DFT results

Li4Zn4As3P in Cm / hybrid DFT (HSE06) / calculated E_gap: 1.48 eV
CoTe5 in P2/m, 1 GPa / hybrid DFT (HSE06) (remark: doubtful) / calculated E_gap: 0.00 eV
spinel cadmium indate in Fd-3m, +0.5% axial strain in the [001] direction / PBE0 / calculated E_gap: 3.23 eV
Mg2Zn2S3Te in P3m1, on the lattice of Cd2Zn2S3Te / hybrid DFT (HSE06) / calculated E_gap: 1.04 eV
Al2GaTe3 in C2/m / HSE06+D3(BJ) / calculated E_gap: 1.82 eV
Sn4PbMgS6 in P2/m / DFT (PBEsol) / calculated E_gap: 0.00 eV
ZnBe3S2Se2 in R3m, -3% (0001) biaxial strain / hybrid DFT (HSE06) / calculated E_gap: 2.19 eV
Zr2Co in I4/mcm / BEEF-vdW / calculated E_gap: 0.00 eV [measured: band gap 0 eV (a metal, no gap)]
Al6RhGe2 in P-62m / HISS / calculated E_gap: 0.00 eV
Zr3S3SeTe2 in Cm, -1.5% biaxial strain in the (001) plane / optPBE-vdW / calculated E_gap: 0.30 eV
InGaSeTe in P3m1, -1.5% biaxial strain in the (0001) plane / HSE06+D3 / calculated E_gap: 1.04 eV
AlLuMgO4 in Imma, -1% axial strain in the [010] direction / DFT (PBEsol) / calculated E_gap: 3.04 eV
La2Pt2Hg in Immm, on the lattice of La2Pt2Zn / hybrid DFT (HSE06) / calculated E_gap: 0.00 eV
rhombohedral AlBiO3 in R3c, +2.4% (11-20) biaxial strain / hybrid DFT (HSE06) / calculated E_gap: 4.19 eV
SnLiTi2 in Cmmm / rev-vdW-DF2 / calculated E_gap: 0.00 eV
SnLa2MgO6 in R-3, +0.8% axial strain in the [0001] direction / optPBE-vdW / calculated E_gap: 3.96 eV
Sn3CSi2 in Imm2 / DFT (r2SCAN) / calculated E_gap: 0.00 eV
Ag3PS4 in Pmn21, +0.5% biaxial strain in the (001) plane / hybrid DFT (HSE06) / calculated E_gap: 2.20 eV [measured: unstrained Ag3PS4 (Pmn21): band gap 2.43 eV (powder, diffuse reflectance)]
Al3Mo3Nb2TaTi3 in Cmm2 / BLYP / calculated E_gap: 0.00 eV
Mg2LuZn4 in I4/mmm / r2SCAN+rVV10+SOC / calculated E_gap: 0.00 eV
RbK4AuSb2 in R-3m / HISS / calculated E_gap: 1.71 eV
Pt2Mo-type Ni2V / HISS / calculated E_gap: 0.00 eV
CrW2Se4Te2 in P3m1, -1.2% axial strain in the [0001] direction / DFT (r2SCAN) (remark: not the ground state; doubtful) / calculated E_gap: 0.72 eV
PbCoFeCr in F-43m / hybrid DFT (HSE06) (remark: doubtful) / calculated E_gap: 0.00 eV